Janus SnSSe (P3m1), nanosheet, layer count 2 | r2SCAN+D3(BJ) | energy of cleavage 0.30 J/m^2
β-Ga$_{2}$O$_{3}$(100) surface, 17.9-Å-thick slab | DFT (PBEsol) | E$_{surf}$ 0.60 J/m^2
rock-salt PbS (Fm-3m), (001) surface, 8.8 Å film | hybrid DFT (HSE06) | computed E$_{g}$ 1.43 eV; vs experiment: bulk PbS (cubic, Fm-3m): band gap = 0.41 eV (298 K)
tetragonal LaVO$_{4}$ | DFT (r2SCAN) | lattice constant a 7.462 angstrom | lattice constant c 6.549 angstrom; vs experiment: a = 7.458, c = 6.542 Å (X-ray diffraction)
SnGe3 (Pmn21) | DFT (r2SCAN) | DOS within ~0.4 eV of E$_{F}$ 0.029 states/eV per atom
rock-salt VC(001) surface, 10.3-Å-thick slab | revPBE | DOS within ~0.2 eV of E$_{F}$ 0.559 states/eV per atom
rock-salt ScN(110) surface, 9.5-Å-thick slab | DFT (PBEsol) | computed direct band gap 0.714 eV; vs experiment: bulk ScN (rock-salt, Fm-3m): smallest direct gap = 2.1 eV
Co$_{3}$Ni$_{2}$Si$_{10}$ (C2/m), bismuth replacing silicon (site 5 of 5), site fraction 1/30 | DFT (PBE) | DOS within ~0.4 eV of E$_{F}$ 0.229 states/eV per atom
Hf4TiCrC2N4 (Amm2) | PET-OMat-S (machine-learned potential) | atomic volume 11.3 Å3/atom
TaRu2Al (P4/mmm) | DFT (PBE) (remark: without LO-TO splitting) | highest optical phonon frequency at Γ 352 1/cm
Ga$_{5}$NP$_{3}$As(100) surface (Imm2), 5.6-Å-thick slab | r2SCAN+D4 | CBM depth below vacuum 4.92 eV
ordered Hf$_{0.5}$Zr$_{0.5}$S$_{0.5}$Se$_{1.5}$ (C2/m) | r2SCAN+D3(BJ) | harmonic mean of the directional hole effective masses 0.282 m_e